DFT results

Calculations on ScAu2Zn [Fm-3m] with r²SCAN yield a calculated band-gap energy of 0.00 eV.

Calculations on Al₃Ir [P4₂/mnm, #136] with r²SCAN yield a calculated band-gap energy of 0.00 eV.

With HSE, we obtain for C₆H₄ClCu₂N₅ [Cc, #9] a calculated band-gap energy of 2.44 eV.

Calculations on NbCsSeS₂ [P1̄, #2] with HSE yield a calculated band-gap energy of 0.30 eV.

Calculations on Cr₂NiAg₂S₆ [C2/m, #12] with HSE yield a calculated band-gap energy of 1.13 eV.

Calculations on spinel Zr₃N₄ with HSE yield a calculated band-gap energy of 1.59 eV. Experiment gives Zr3N4 (phase not stated) a band gap of 2.2 eV (approximate value).

Calculations on Lu₂Si₂O₇ [P2₁/c, #14] with GW (G₀W₀@r2SCAN) yield a calculated band-gap energy of 7.69 eV. In experiments on Lu2Si2O7 (C2/m), the optical gap is 7.15 eV (10 K, exciton peak in synchrotron VUV luminescence excitation).

Calculations on ScYRbBr₆ [P3̄1c, #163] with r2SCAN+rVV10 yield a calculated band-gap energy of 0.35 eV.

With HSE, we obtain for C₈H₁₁N₃O₆S [P1̄, #2] a calculated band-gap energy of 4.21 eV.

With HSE, we obtain for Gd₂VO₈P [I4̄m2, #119] a calculated band-gap energy of 4.64 eV.

Calculations on Sn₃Ag₂Sr₂ [C2/m, #12] with r²SCAN yield a calculated band-gap energy of 0.00 eV.

With GW (G₀W₀@r2SCAN), we obtain for La3WO6(BO3) [P63] a calculated band-gap energy of 5.27 eV.